With r2SCAN0, we obtain for Be (beryllium) [No. 194] a stiffness matrix element C33 of 420 GPa, a stiffness matrix element C44 of 184 GPa and a stiffness matrix element C66 of 138 GPa. As measured, it has a C33 of 336.4 GPa (single crystal, 298 K, adiabatic), a C44 of 162.5 GPa (single crystal, 298 K, adiabatic) and a C66 of 132.8 GPa.
With r2SCAN+D3, we obtain for Ag2PdO2 [Immm] an E_form of -0.3 eV per atom.
Calculations on KOs2O6 [Fd-3m] with LAK yield an a-axis length of 10.160 angstrom. Measurements on KOs2O6 (Fd-3m) find a = 10.09 Å (beta-pyrochlore).
With LDA, we obtain for paraelectric SbSI [Pnma] a stiffness matrix element C33 of 37.5 GPa, a stiffness matrix element C44 of 27.6 GPa and a stiffness matrix element C66 of 13.2 GPa.